Simulation summary

DFT (PBEsol) run on ZrTiZn4 (F-43m), +2.25% biaxial strain in the (001) plane finished: V/N = 15.7 Å3/atom
r2SCAN meta-GGA run on BaSrCu4 (P6/mmm) finished: V/N = 23.3 Å3/atom
PET-OMAD-S (machine-learned potential) run on HfPdAgAl (F-43m) finished: V/N = 16.6 Å3/atom
r2SCAN+D3(BJ) run on Ga4Se3S (P63mc) finished: V/N = 23.8 Å3/atom
r2SCAN+D3(BJ) run on ZrS3 (P21/m), -3.6% biaxial strain in the (001) plane finished: V/N = 19.7 Å3/atom
Tersoff (force field) run on zinc blende GaN, at 8 GPa finished: V/N = 11.0 Å3/atom; vs experimental value: GaN (P63mc) at ambient pressure: volume 11.52 Å³/atom (diffraction)
r2SCAN meta-GGA run on MgWRh2 (P4/mmm), +1.5% biaxial strain in the (100) plane finished: V/N = 15.1 Å3/atom
PET-OMat-S+D3(BJ) (machine-learned potential) run on InTe (R-3m) finished: V/N = 35.4 Å3/atom; vs experimental value: InTe (Fm-3m): volume 29.22 Å³/atom (diffraction)
PET-MAD-S 1.6 (machine-learned potential) run on Al3As2Sb (P3m1), at 2 GPa finished: V/N = 24.3 Å3/atom
MACE-MPA-0 (machine-learned potential) run on scheelite LaNbO4, -0.8% biaxial strain in the (001) plane finished: V/N = 14.4 Å3/atom; vs experimental value: unstrained LaNbO4 (C2/c): volume 13.85 Å³/atom (diffraction)
DFT (PBEsol) run on WZnAl2 (I-4m2), +2% biaxial strain in the (001) plane finished: V/N = 14.8 Å3/atom
r2SCAN0 run on BaO2 (Cmcm) finished: V/N = 20.3 Å3/atom; vs experimental value: BaO2 (I4/mmm): volume 16.33 Å³/atom (diffraction)
PET-MAD-S 1.6 (machine-learned potential) run on LaNi2P2 (I4/mmm), +2% biaxial strain in the (001) plane (remark: doubtful: it relaxed to a cell whose proportions differ from the given one's by over 8%) finished: V/N = 15.9 Å3/atom; vs experimental value: unstrained LaNi2P2 (I4/mmm): volume 15.47 Å³/atom (diffraction)
r2SCAN meta-GGA run on LaAgZnIn (F-43m) finished: V/N = 22.6 Å3/atom
DFT-LDA run on In3GaBi4 (I-42m) finished: V/N = 34.8 Å3/atom
PET-OMat-S (machine-learned potential) run on Cs2Te (Fm-3m) finished: V/N = 61.0 Å3/atom